| compound | space group | case | functional | remark | highest phonon wavenumber at q = 0 (without LO–TO splitting) [cm-1] | experiment |
|---|---|---|---|---|---|---|
| LaPt4Zn | P-6m2 | - | PBEsol | without LO-TO splitting | 231 | - |
| Pd5Zn | Cmmm | - | HSE06 | without LO-TO splitting | 215 | - |
| Be2ZnSe3 | Cc | +3.6% biaxial strain in the (001) plane, other dimensions held | PBEsol | without LO-TO splitting | 496 | - |
| BaCu4As2 | Cmmm | on the lattice of BaCu4P2 | HSE06 | without LO-TO splitting | 267 | - |
| MoAl | P4/mmm | - | AM05 | without LO-TO splitting | 346 | - |
| VIr2Zn | P4/mmm | - | r2SCAN | without LO-TO splitting | 300 | - |
| Ga5P4As | I-4 | - | PET-OMat-S (machine-learned potential) | without LO-TO splitting | 368 | - |
| Zr4GeC2As | P-6m2 | - | PET-OMAD-S (machine-learned potential) | without LO-TO splitting | 550 | - |
| BaAu2InSn | I-4m2 | - | HSE06 | without LO-TO splitting | 134 | - |
| WPtCd | P4/nmm | -3% biaxial strain in the (001) plane | PBEsol | without LO-TO splitting | 225 | - |
| ScPtPdIn | F-43m | -1.2% biaxial strain in the (111) plane | PBEsol | without LO-TO splitting | 229 | - |
| CdHg4SeTe4 | R3m | - | r2SCAN | without LO-TO splitting | 177 | - |
| SrCaPBr | R3m | - | PET-MAD-S 1.6+D3(BJ) (machine-learned potential) | without LO-TO splitting | 255 | - |
| SrC2 | P42/mnm | - | vdW-DF-cx | without LO-TO splitting | 1870 | SrC2 (I4/mmm): highest zone-centre phonon 1850 cm⁻¹ (powder) |
| Fe2Pd4CuPt | Cmmm | at 16 GPa | r2SCAN | without LO-TO splitting | 282 | - |
| HfTiGe | I4/mmm | - | HSE06 | without LO-TO splitting | 340 | - |
| LuInTa2O8 | Cm | - | PBEsol | without LO-TO splitting | 881 | - |
| Sc3N2 | P-3m1 | +1.5% biaxial strain in the (0001) plane, other dimensions held | PBEsol | without LO-TO splitting | 523 | - |
| Ge3Si5 | R3m | - | PET-OMAD-S (machine-learned potential) | without LO-TO splitting | 483 | - |
| ScRh2PtB | P4/mmm | - | HSE06 | without LO-TO splitting | 624 | - |
| TiAgF6 | P-1 | - | HISS | without LO-TO splitting | 683 | - |
| Cu3O | P6322 | - | HSE06 | without LO-TO splitting | 380 | - |
| GeSi7 | P-4m2 | +1.5% biaxial strain in the (001) plane | PBEsol | without LO-TO splitting | 491 | - |
| strontium scandate | Ama2 | -0.5% biaxial strain in the (010) plane | PBEsol | without LO-TO splitting | 731 | - |